Computed values

We ran MACE-MPA-0 (machine-learned potential) on AgAl5 (C2/m) and found that its lowest ω_opt(Γ) (< 0 if imaginary) is 83.63 1/cm.
We ran BLYP on Nb3VCN3 (P3m1) (remark: doubtful: it includes the strain energy of another functional's geometry) and found that its E_f is -0.98 eV atom⁻¹.
When YInGe2O7 (C2) is calculated with mTASK, the calculated energy band gap is 5.10 eV.
We ran DFT-r2SCAN on ScLaSe3 (Pnma) and found that its mass per unit volume is 5.384 g/cm^3, its mean NN distance is 2.738 Å, its cell parameter a is 7.552 Å, its b-axis length is 10.06 Å, its unit cell dimension c is 6.831 Å and its mean distance between the scandium site and the 6 closest atoms is 2.692 Å.
We ran DFT-r2SCAN on MoN (P63/mmc) (at 6 GPa) and found that its cell parameter a is 2.830 Å, its unit cell dimension c is 11.34 Å, its mass per unit volume is 9.286 g/cm^3, its mean NN distance is 2.146 Å, its shortest N–neighbor distance in the first coordination shell is 2.128 Å and its distance from N to its farthest first-shell neighbor is 2.199 Å. In the lab, MoN (phase not stated) at ambient pressure shows a density of 9180 kg/m³.
We ran r²SCAN+SOC on Zr2Ti2N (P4/mmm) and found that its density of states N(E) averaged over approximately E_F ± 0.4 eV is 0.881 states/eV per atom.
We ran optB88-vdW on GaMg2AgSe4 (I-42m) and found that its calculated energy band gap is 1.41 eV.
When La2PtZnN (P4/mmm) is calculated with DFT-PBEsol, the bulk modulus is 101 GPa.
We ran PET-OMAD-S (machine-learned potential) on Al3NPAs (P3m1) and found that its volume per atom is 17.5 Å³ per atom.
When tetradymite-type Sb2SeTe2 (at 1 GPa) is calculated with r²SCAN+D3(BJ), the cell parameter a is 4.173 Å, the unit cell dimension c is 29.82 Å, the mass per unit volume is 6.399 g/cm^3, the mean NN distance is 2.971 Å, the shortest Sb–neighbor distance in the first coordination shell is 2.966 Å and the distance from Sb to its farthest first-shell neighbor is 2.991 Å. In the lab, Sb2SeTe2 (rhombohedral tetradymite, R-3m) at ambient pressure shows a = 4.178, c = 29.896 Å (300 K, hexagonal setting, powder XRD).
We ran DFT-r2SCAN on AuKCsP (P21/m) (at 1 GPa) and found that its lowest ω_opt(Γ) (< 0 if imaginary) is 37.72 1/cm.
When LuY3B4 (Cm) is calculated with DFT (LDA), the density of states N(E) averaged over approximately E_F ± 0.2 eV is 0.664 states/eV per atom.
We ran DFT-r2SCAN on ZnMg3Te4 (P-43m) and found that its mass per unit volume is 4.156 g/cm^3, its mean NN distance is 2.720 Å, its cell parameter a is 6.376 Å, its average distance d_avg from Zn to the 4 nearest atoms is 2.677 Å and its average distance d_avg from Mg to the 4 nearest atoms is 2.790 Å.
When alpha-quartz silica is calculated with PBEsol+D3, the volume per atom is 11.6 Å³ per atom. In experiments on it, the volume is 12.56 Å³/atom (diffraction).
We ran DFT-HSE06 on AuAgSr2AsPO8 (Amm2) and found that its direction-averaged hole mass m_h (harmonic mean) is 1.533 mₑ, its isotropic shear modulus μ (Hill approximation) is 30.52 GPa, its Hill Young's modulus E_H is 82.15 GPa, its maximum zone-centre phonon frequency ω_max of the modelled cell is 1007 1/cm, its E_mix (ref. Sr2Ag2AsPO8 and Sr2Au2AsPO8, both Amm2) is 7.323 meV atom⁻¹ and its ν_VRH is 0.346.
We ran PET-OMat-S (machine-learned potential) on Ge3S2Se (C2/c) (remark: without LO-TO splitting) and found that its highest phonon wavenumber at q = 0 (without LO–TO splitting) is 199 1/cm.